First-principles data

GeBi2Te4 (space group C2/m) / r2SCANh / computed band gap 1.17 eV [observed: GeBi2Te4 (alloy, R-3m): band gap 0.18 eV (10 K, photon-energy-dependent ARPES)]
ordered BiSbS1.5Se1.5 (space group Pmc21), two-dimensional (2D) nanosheet, 1 ML / HSE06+D3(BJ) / computed band gap 1.49 eV
Ta2Ti3WRu6 (space group Immm) / HSE06 / computed band gap 0.00 eV
(101) CoPt surface (space group P4/nmm), 10.0 Å thick film / HSE06 / computed band gap 0.00 eV [observed: bulk CoPt (phase not stated): band gap 0 eV (metallic, no gap)]